{"formula": "KLaYMnO5", "sg": "Imm2", "xc": "DFT (PBEsol)", "formation energy [eV/atom]": -2.69}
{"formula": "ZrCaP", "sg": "P4/nmm", "case": "(100) surface plane, 14.4 Å film", "xc": "DFT (PBEsol)", "density of states within about 0.2 eV of the Fermi level [states/eV per atom]": 0.665}
{"formula": "HgTl", "sg": "Pm-3m", "case": "(110) surface, 13.3 Å film", "xc": "DFT (PBEsol)", "density of states within about 0.2 eV of the Fermi level [states/eV per atom]": 0.437}
{"formula": "Na2TiTeO6", "sg": "R-3", "case": "(11-20) surface, 5.4 Å film", "xc": "hybrid DFT (HSE06)", "calculated smallest direct gap [eV]": 4.226}
{"formula": "MnFe2Co3", "sg": "Cmmm", "case": "(010) surface, 4.0 Å film", "xc": "hybrid DFT (HSE06)", "largest spin moment on one atom [μB]": 3.925}
{"formula": "α-V2O5", "case": "Re-for-vanadium substitution, 1 in 8", "xc": "hybrid DFT (HSE06)", "remark": "doubtful", "calculated widest gap near the Fermi level [eV]": 1.587, "measured": "undoped V2O5 (Pmmn): optical gap = 2.31 eV (powder, diffuse reflectance)"}
{"formula": "ZnPdYb", "sg": "Pnma", "xc": "DFT (PBEsol)", "remark": "doubtful: the average over energy may be far from the value at the Fermi level itself, and can even change the other way", "density of states within about 0.4 eV of the Fermi level [states/eV per atom]": 3.673}
{"formula": "In2TeS", "sg": "Pmn21", "xc": "PET-MAD-S 1.6 (machine-learned potential)", "remark": "doubtful: it relaxed to a cell whose proportions differ from the given one's by over 8%", "formation energy [eV/atom]": -0.53}
{"formula": "Li3CeBi2", "sg": "C2/m", "xc": "hybrid DFT (HSE06)", "calculated band gap [eV]": 0.23}
{"formula": "FeInF3", "sg": "Pm-3m", "case": "Pb-for-In substitution, 1 in 8", "xc": "r2SCAN+rVV10", "remark": "doubtful: the cells may be in different spin or electronic states, so their differences needn't come from the stated change", "substitution energy [eV]": -0.01}
{"formula": "Ni3PdB2", "sg": "Fmm2", "xc": "DFT (PBEsol)", "lowest optical phonon at the zone centre (negative if imaginary) [cm⁻¹]": 37.37}
{"formula": "InAg5", "sg": "R32", "case": "Ga-for-In substitution, 1 in 4", "xc": "DFT (PBEsol)", "density of states within about 0.4 eV of the Fermi level [states/eV per atom]": 0.265}
{"formula": "Co2Pt2SiGe", "sg": "P4mm", "xc": "r2SCAN+rVV10", "density of states within about 0.4 eV of the Fermi level [states/eV per atom]": 0.558, "spin polarisation near the Fermi level [%]": -66.73, "largest spin moment on one atom [μB]": 0.983}
{"formula": "MgCs2Br3Cl", "sg": "Immm", "xc": "DFT (PBEsol)", "static dielectric constant": 7.4}
{"formula": "RhIr2CoY2", "sg": "C2/m", "xc": "MACE-MPA-0 (machine-learned potential)", "bulk modulus [GPa]": 156}
{"formula": "In3PAs2", "sg": "P3m1", "case": "neutral As vacancy (site 1 of 4), 48-atom cell", "xc": "DFT (PBEsol)", "remark": "doubtful: the moment doesn't fit the electron count, so bands are partly filled on this k-mesh", "net spin moment of the cell [μB]": 0.555, "largest spin moment on one atom [μB]": 0.035}
{"formula": "GaTi4Ge7", "sg": "C2", "xc": "DFT (r2SCAN)", "density of states within about 0.4 eV of the Fermi level [states/eV per atom]": 0.273}
{"formula": "Sn2Fe", "sg": "Fmmm", "case": "Be-for-Sn substitution (site 1 of 2), 1 in 24", "xc": "DFT (r2SCAN)", "substitution energy [eV]": 0.94}
{"formula": "Ba2ScP2", "sg": "C2/c", "case": "neutral Ba vacancy, 30-atom cell", "xc": "DFT (r2SCAN)", "density of states within about 0.4 eV of the Fermi level [states/eV per atom]": 0.569}
{"formula": "NiPd", "sg": "P3m1", "case": "(11-20) surface plane, 4.0 Å film", "xc": "hybrid DFT (HSE06)", "remark": "doubtful", "work function [eV]": 4.38}
{"formula": "GaIn7Se8", "sg": "R3m", "case": "2D slab, 2 layers", "xc": "r2SCAN+rVV10", "cleavage energy [J/m2]": 0.27}
{"formula": "ZnCd7S8", "sg": "Amm2", "case": "P-for-S substitution (site 1 of 6), 1 in 16", "xc": "DFT (r2SCAN)", "lattice constant a [Å]": 4.059, "lattice constant b [Å]": 8.192, "lattice constant c [Å]": 23.64, "mean distance from the doped site to its 4 nearest neighbours [Å]": 2.514, "change in volume per atom [%]": -0.017}
{"formula": "GaCuGe", "sg": "F-43m", "xc": "DFT (PBEsol)", "bulk modulus [GPa]": 94}
{"formula": "Ga4Rh5Ta", "sg": "P4/mmm", "xc": "MACE-MPA-0 (machine-learned potential)", "elastic constant C44 [GPa]": 78.78, "Poisson's ratio (Hill average)": 0.348, "longitudinal speed of sound in a polycrystal [km/s]": 5.015, "transverse speed of sound in a polycrystal [km/s]": 2.419, "elastic Debye temperature [K]": 333.0}